Calculated properties

Q: What does r²SCAN give for the (100) surface of Sc5Co2In4 (Pbam) (3.7 Å film)?
A: The magnetic moment is 0.22 μ_B/atom.

Task: estimate the GGA-PBEsol result for Ti2TaFe (I4/mmm) (remark: doubtful: it relaxed to a cell whose proportions differ from the given one's by over 8%).
Answer: volume 14.8 A^3/atom

Q: What does LDA give for a CsClF6(11-20) slab (R-3) (thickness t = 3.9 Å)?
A: The electron affinity χ is 5.51 eV.

Q: What does GGA-PBEsol give for neutral v_S (site 2 of 2) in RbKSc2S4 (P-6m2) (32-atom host supercell) (remark: doubtful)?
A: The net spin magnetisation per cell is 0.444 μ_B and the maximum atom-resolved spin moment is 0.032 μ_B.

Q: What does HSE06 give for Sc2SiO5 (I41/amd)?
A: The calculated largest E_g near the Fermi energy is 4.513 eV and the calculated energy gap between occupied and unoccupied states is 4.513 eV.

Q: What does r2SCAN+D3(BJ) give for Te_Br in Cs2SnBr2Cl4 (I4/mmm) (1-in-8 replacement) (remark: doubtful: it includes the strain energy of another functional's geometry)?
A: The energy of substitution is 2.90 eV.

Task: estimate the HSE03 result for Ba2ZnNAs (P2_1/m).
Answer: calculated largest E_g near the Fermi energy 1.181 eV and calculated energy gap between occupied and unoccupied states 1.181 eV

Task: estimate the r²SCAN result for an YPdGe2(110) slab (P2_1/m) (thickness t = 8.6 Å).
Answer: surface energy σ 0.93 J/m^2

Q: What does HISS give for a FeCo2Ni(110) slab (P4mm) (thickness t = 5.2 Å)?
A: The calculated energy gap is 0.00 eV.

As measured, Sn (I41/amd) has a work function of 4.42 eV.
Q: What does r²SCAN give for a tin(110) slab (Pa-3) (thickness t = 8.5 Å) (remark: doubtful: the cells may differ in a second way, such as a distortion that only some of them made, so their differences needn't come from the stated change)?
A: The E_vac − E_F is 4.21 eV.

Task: estimate the r²SCAN result for a CaPdCuGa(11-20) slab (R3m) (thickness t = 8.6 Å).
Answer: E_vac − E_F 3.90 eV

Task: estimate the vdW-DF2 result for neutral v_Pb in CaPtPb2O6 (Cmmm) (30-atom host supercell).
Answer: electronic density of states near the Fermi level (within about 0.4 eV) 0.574 states/eV per atom